First-principles data

SnWSe4 (P2/m, monoclinic); rev-vdW-DF2; volume 24 Å^3/atom
NaAgZnO2 (I4mm, tetragonal), at 7.5 GPa; DFT-PBEsol; electronic density of states near the Fermi level (within about 0.2 eV) 0.109 states/eV per atom
Ba2SnRuO6 (C2/m); revTPSS; magnetic moment per atom 0.2 μB per atom
MnZrO3 (R-3); DFT-PBEsol; volume 12 Å^3/atom
CoPdSi2 (P2_1/m, monoclinic), +2.4% [100]/[010] shear strain; DFT-PBE; electronic density of states near the Fermi level (within about 0.2 eV) 0.329 states/eV per atom; elastic strain energy 2.443 meV/atom; τ 2.433 GPa
InSbSeTe2, sheet; HSE06@PBE; theoretical band-gap energy 1.0 eV
rock-salt TlCl (Fm-3m, cubic); DFT-PBEsol; volume 32 Å^3/atom; vs lab value: TlCl (Pm-3m): volume 29.68 Å³/atom (diffraction)
ordered Ga0.75Al0.25As0.75Sb0.25 (P3m1, trigonal), (10-10) in-plane biaxial strain of +1.2%; PET-OMat-S (machine-learned potential); volume 26 Å^3/atom
Sm2YCdZn4 (R-3m, rhombohedral), [0001] axis strained uniaxially by -2%; PET-OMat-S (machine-learned potential); elastic strain energy 2.407 meV/atom; uniaxial tensile stress (negative in compression) -1.772 GPa
CoNiGeSi (Pmmm), at 9 GPa; DFT-PBEsol; volume 11 Å^3/atom
ZrN (P6_3/mmc, hexagonal), [0001] axis strained uniaxially by -0.5%; DFT-PBEsol; theoretical band-gap energy 0.0 eV; vs lab value: unstrained ZrN (NaCl type, Fm-3m): band gap 0 eV (a metal, no gap)
GeSSe, sheet, fixed PtSSe cell; DFT-PBE; theoretical lowest direct band-gap energy E_dir 0.729 eV
Hf2WSiO8 (I-4m2, tetragonal); LAK (remark: doubtful); electronic density of states near the Fermi level (within about 0.4 eV) 0.422 states/eV per atom
Ni (Im-3m, cubic); DFT-PBE; magnetic moment per atom 0.5 μB per atom; vs lab value: Ni (bcc, Im-3m): saturation moment per atom 0.52 μB (film under 3.5 nm thick on GaAs(001))
ordered SnS0.6Se1.4 (P3m1, trigonal), (0001) in-plane biaxial strain of +3%; r2SCAN+D3(BJ); strain component in the direction normal to (0001) -2.821 %
Na2AgCrO3 (P-1, triclinic); PBE+U; enthalpy of formation -1.5 eV/atom